Al8CuRuW2 in P312, no. 149 | DFT (LDA) | average volume per atom: 14.3 Å³/atom
CdBeSe2 in Cm, no. 8, under biaxial strain of -1.5% in the (010) plane | DFT-PBEsol | average volume per atom: 21.4 Å³/atom
AuSbSe2 in R-3m, no. 166 | GAM | average volume per atom: 25.9 Å³/atom
Mg5CdTe6 in Pm | DFT-PBEsol | average volume per atom: 33.5 Å³/atom
ZrTeS4 in C2/m, no. 12 | PET-OMAD-S+D3(BJ) (machine-learned potential) | average volume per atom: 21.5 Å³/atom
Ag2B in Pnnm, no. 58 | DFT-PBEsol | average volume per atom: 14.5 Å³/atom
PtWZr6 in I4/mmm, no. 139 | DFT-PBEsol | average volume per atom: 20.0 Å³/atom
Pb3Si in Pmma, no. 51 | DFT-HSE06 | average volume per atom: 35.4 Å³/atom
Cu2NiCa in R3m, no. 160 | DFT-PBEsol | average volume per atom: 17.1 Å³/atom
InSc6N7 in R-3, no. 148 | optB86b-vdW | average volume per atom: 11.5 Å³/atom
GeS2 in P2_1/c, no. 14 | rVV10 | average volume per atom: 24.5 Å³/atom [experiment: GeS2 (I-42d): volume = 22.88 Å³/atom (diffraction)]
TaNbAs2P2 in Cm | PET-OMAD-S (machine-learned potential) | average volume per atom: 16.7 Å³/atom
cubic AlN in F-43m, no. 216 | SCAN | average volume per atom: 10.4 Å³/atom [experiment: AlN (P63mc): volume = 10.43 Å³/atom (diffraction)]
ThCa2S4 in Cmmm, no. 65, uniaxial strain ∥ [001]: -3% | r2SCAN+D3(BJ)-ATM | average volume per atom: 26.6 Å³/atom
Au3Ni2Ti3 in P-62m, no. 189 | MACE-MPA-0 (machine-learned potential) | average volume per atom: 15.5 Å³/atom
Ga3CdBa in I-4m2, no. 119 | AM05 | average volume per atom: 23.0 Å³/atom
SnHf3O8 in I-42m, no. 121, under biaxial strain of +3.6% in the (001) plane | r2SCAN+D3(BJ)-ATM | average volume per atom: 11.8 Å³/atom
Sn4Cu3 in C2/m, no. 12 | DFT-PBEsol | average volume per atom: 19.3 Å³/atom
Ga3InBa in I-4m2, no. 119 | PET-MAD-S 1.6 (machine-learned potential) | average volume per atom: 24.2 Å³/atom
Ag2HgSnS2Se2 in Fmm2, +2.4% biaxial strain in the (001) plane | rVV10 | average volume per atom: 27.8 Å³/atom
TaPd5 in P2/m | DFT-r2SCAN | average volume per atom: 15.2 Å³/atom
AlGaNi in F-43m, no. 216 | r2SCAN+rVV10 | average volume per atom: 14.7 Å³/atom
ZrGeO4 in I-4m2, no. 119 | DFT-r2SCAN | average volume per atom: 12.4 Å³/atom [experiment: ZrGeO4 (I41/a): volume = 10.41 Å³/atom (diffraction)]
ordered TiPtGe0.5Si0.5 in R3m, no. 160 | DFT-r2SCAN | average volume per atom: 17.2 Å³/atom
Sn2Ge3C in P3m1, no. 156 | DFT-HSE06 | average volume per atom: 22.3 Å³/atom
InAl4P3Se3 in Pmm2, no. 25 | SCAN+rVV10 | average volume per atom: 23.3 Å³/atom
AlMg2NaS4 in I-42m, no. 121, under biaxial strain of -2.4% in the (100) plane | DFT-PBEsol | average volume per atom: 21.9 Å³/atom
PdV5 in Cmmm, no. 65, under 4.5 GPa | DFT-PBEsol | average volume per atom: 12.9 Å³/atom
KHS in P21/m | BEEF-vdW | average volume per atom: 24.9 Å³/atom
Sn4Ni3 in C2/m, no. 12, under 20 GPa | DFT-r2SCAN | average volume per atom: 15.6 Å³/atom [experiment: Sn4Ni3 (C2/m) at ambient pressure: volume = 17.86 Å³/atom (diffraction)]
Ti4BN3 in Pm-3m, no. 221 | DFT-r2SCAN | average volume per atom: 9.9 Å³/atom
Ca2P2O7 in C2/m, no. 12 | SCAN+rVV10 | average volume per atom: 12.9 Å³/atom [experiment: Ca2P2O7 (P41): volume = 12.27 Å³/atom (diffraction)]